Calculated properties

Pd$_4$Zr$_3$As$_4$ [I$\bar{4}$2m] by PBEsol (remark: without LO-TO splitting) => highest Γ-point phonon frequency 243 cm⁻¹
Zn$_3$Ni$_2$Mg [P6/mmm] by HISS (remark: without LO-TO splitting) => highest Γ-point phonon frequency 317 cm⁻¹
Mg2Hg2Se3Te [P3m1], +2% biaxial strain in the (0001) plane, other dimensions held by PBEsol (remark: without LO-TO splitting) => highest Γ-point phonon frequency 287 cm⁻¹
AlGa$_2$As$_3$ [P3m1], +1.2% biaxial strain in the (0001) plane by HSE06 (remark: without LO-TO splitting) => highest Γ-point phonon frequency 380 cm⁻¹
wurtzite magnesium telluride by HSE06 (remark: without LO-TO splitting) => highest Γ-point phonon frequency 264 cm⁻¹
GaAs (gallium arsenide) [P4$_2$/mnm] by PET-OMat-S (machine-learned potential) (remark: without LO-TO splitting) => highest Γ-point phonon frequency 265 cm⁻¹ [experimental value: GaAs (F-43m): highest zone-centre phonon = 268.2 cm⁻¹ (far-infrared ellipsometry)]
Hg$_2$Cu$_4$SiGeS$_8$ [Pm], +0.5% uniaxial strain along [100] by CHGNet 0.3.0 (machine-learned potential) (remark: without LO-TO splitting) => highest Γ-point phonon frequency 351 cm⁻¹
ScAcTeO$_6$ [P312], +1% uniaxial strain along [0001] by PBEsol+D3(BJ) (remark: without LO-TO splitting) => highest Γ-point phonon frequency 682 cm⁻¹